Task: estimate the r²SCAN result for FeNi14P (space group P4/mmm).
Answer: volume 10.6 Å³/atom

Q: What does r2SCAN+U give for CuFe2H2As2O10 (space group P-1)?
A: The quadrupole coupling size (As) is 80.4 MHz and the highest NQR line (As) is 40.5 MHz.

Task: estimate the r²SCAN result for Sn2ClF3 (space group P213).
Answer: mean Bader charge (Sn) 1.56 e, mean Bader charge (Cl) -0.74 e and mean Bader charge (F) -0.79 e

Q: What does r²SCAN give for La3GeSi (space group Pmmn)?
A: The states at the Fermi level per eV per atom of its element (La 5d) is 0.89, the states at the Fermi level per eV per atom of its element (La 4f) is 0.091, the states at the Fermi level per eV per atom of its element (Ge 4s) is 0.019, the states at the Fermi level per eV per atom of its element (Ge 4p) is 0.15 and the states at the Fermi level per eV per atom of its element (Si 3p) is 0.12.

Q: What does r²SCAN give for Sr2Rh3Sn (space group R-3m)?
A: The shear modulus is 42.7 GPa, the Young's modulus is 112 GPa, the Poisson ratio is 0.31, the density is 8.11 g/cm³, the hydrostatic bulk modulus is 99.3 GPa and the universal anisotropy index is 0.39.

Task: estimate the r²SCAN result for CaNiRh2B (space group P4/mmm).
Answer: absorption of a small sphere in water (400 to 700 nm) 16 μm²/μm³ and absorption of a small sphere in water (700 to 1350 nm) 3.8 μm²/μm³

Q: What does r2SCAN+rVV10 give for Ta2WS6 (space group C2/m)?
A: The permittivity at 633 nm (ε1) is 13 and the permittivity at 633 nm (ε2) is 11.

Q: What does r²SCAN give for Mg4Ag2In3 (space group P-1)?
A: The states at the Fermi level per eV per atom of its element (Ag 4d) is 0.045, the states at the Fermi level per eV per atom of its element (In 5s) is 0.10 and the states at the Fermi level per eV per atom of its element (In 5p) is 0.45.

Q: What does HSE06 give for Sr3BiN (space group P63/mmc)?
A: The computed band gap is 0.90 eV.
Measurements on Sr3BiN (Pm-3m) find a band gap of 0.89 eV (powder, diffuse reflectance).

Task: estimate the r²SCAN result for Cu2AgGa2 (space group Cmmm).
Answer: states at the Fermi level 0.25 per eV per atom

Q: What does r²SCAN give for Sc2Rh3In (space group P-3m1)?
A: The resistivity times mean free path along worst axis is 50.1 ×10⁻¹⁶ Ω m².

Q: What does r²SCAN give for SmRhSi3 (space group I4mm)?
A: The plasma frequency is 4.30 eV, the rms Fermi velocity is 6.21 ×10⁵ m/s, the resistivity times mean free path is 17.8 ×10⁻¹⁶ Ω m², the lowest plasma frequency is 3.88 eV, the highest plasma frequency is 4.49 eV and the resistivity times mean free path along best axis is 16.9 ×10⁻¹⁶ Ω m².

Task: estimate the r²SCAN result for the 121Sb Mössbauer spectrum of RhSbTe (space group P21/c).
Answer: isomer shift against InSb (Sb) -0.24 mm/s, quadrupole coupling (Sb) -13.16 mm/s, field gradient Vzz (Sb) 30.0 ×10²¹ V/m² and field gradient's asymmetry (Sb) 0.06

Task: estimate the r2SCAN+rVV10 shifted to the HSE06 gap result for Al2TeSe2 (space group I41md).
Answer: refractive index at long wavelengths 2.41, electronic permittivity 5.80, refractive index at 589 nm 2.55, birefringence at long wavelengths 0.000, birefringence at 589 nm 0.008 and Abbe number 13

Q: What does r²SCAN give for SrRh6As4 (space group P-6m2) (remark: metallic, and in good metals electrons carry most of the heat)?
A: The electronic thermal conductivity by Wiedemann Franz at 300 K is 13 W/(m K), the bulk over shear modulus is 2.71, the longitudinal sound speed is 5.29 km/s, the transverse sound speed is 2.63 km/s, the mean sound speed is 2.95 km/s, the Debye temperature is 350 K and the minimum lattice thermal conductivity is 0.93 W/(m K).

Q: What does r²SCAN give for MgZrSn (space group P4/nmm)?
A: The volume is 22.2 Å³/atom.